Calculated properties

Q: What does PBEsol give for a zinc dopant on an aluminum site in trigonal ordered CuIn0.5Al0.5O2 (P-3m1, No. 164) (1 of 4 replaced)?
A: The calculated widest gap near the Fermi level is 0.587 eV and the calculated gap between filled and empty levels is 0.000 eV.

Task: estimate the TPSS result for monoclinic ordered Sc0.5Al0.5N (Cm, No. 8).
Answer: calculated widest gap near the Fermi level 3.257 eV and calculated gap between filled and empty levels 3.257 eV

Q: What does PBEsol give for the neutral lead vacancy in rhombohedral PbCdSeTe (R3m, No. 160) (+3% biaxial strain in the (0001) plane of the ordered structure, 28-atom supercell)?
A: The calculated widest gap near the Fermi level is 0.556 eV and the calculated gap between filled and empty levels is 0.000 eV.

Task: estimate the PBEsol result for rhombohedral Zn3S2Se (R3m, No. 160).
Answer: calculated widest gap near the Fermi level 1.495 eV and calculated gap between filled and empty levels 1.495 eV

Task: estimate the HSE06 result for monoclinic KFeSe2 (C2/c, No. 15).
Answer: calculated widest gap near the Fermi level 1.822 eV, calculated gap between filled and empty levels 1.822 eV and largest spin moment on one atom 3.514 μB
Experiment gives it an ordered moment of 3 μB (powder, for Fe, neutron diffraction).

Task: estimate the PBE0 result for trigonal ordered Mg0.5Zn0.5O (P3m1, No. 156).
Answer: calculated widest gap near the Fermi level 3.903 eV and calculated gap between filled and empty levels 3.903 eV
In experiments on Mg0.5Zn0.5O (alloy), the band gap is 4.5 eV (film, metastable solid solution).

Task: estimate the PBEsol result for Sb substituting for Sn in a sheet of ZrSn2S6 (1 in 6).
Answer: calculated widest gap near the Fermi level 0.377 eV and calculated gap between filled and empty levels 0.000 eV

Task: estimate the HSE06@PBE result for the neutral gallium vacancy in GaN (supercell of 36 atoms).
Answer: calculated widest gap near the Fermi level 1.404 eV, calculated gap between filled and empty levels 0.477 eV, net spin moment of the cell 2.98 μB and largest spin moment on one atom 0.233 μB
When undoped GaN (wurtzite, P63mc) is measured, the band gap is 3.5 eV (300 K).

Task: estimate the LDA result for hexagonal ordered W0.5Mo0.5S2 (P-6m2, No. 187).
Answer: calculated widest gap near the Fermi level 0.752 eV and calculated gap between filled and empty levels 0.752 eV
Experimentally, W0.5Mo0.5S2 (alloy, P63/mmc) has a band gap of 1.4 eV (photoluminescence at ambient conditions).

Q: What does PBE give for a 2D sheet of ZnSnBr6?
A: The calculated widest gap near the Fermi level is 1.990 eV and the calculated gap between filled and empty levels is 1.990 eV.

Q: What does HSE06 give for triclinic ordered In0.1Ga0.1Al0.8As (P1, No. 1)?
A: The calculated widest gap near the Fermi level is 2.033 eV and the calculated gap between filled and empty levels is 2.033 eV.

Q: What does r²SCAN give for zinc-blende Si0.5Ge0.5 (F-43m, No. 216)?
A: The calculated widest gap near the Fermi level is 0.781 eV and the calculated gap between filled and empty levels is 0.781 eV.
In the lab, Si0.5Ge0.5 (alloy, amorphous) shows an optical gap of 1.43 eV (film, hydrogenated a-Si,Ge:H, about 50 at.% Ge, magnetron sputtered, Tauc plot).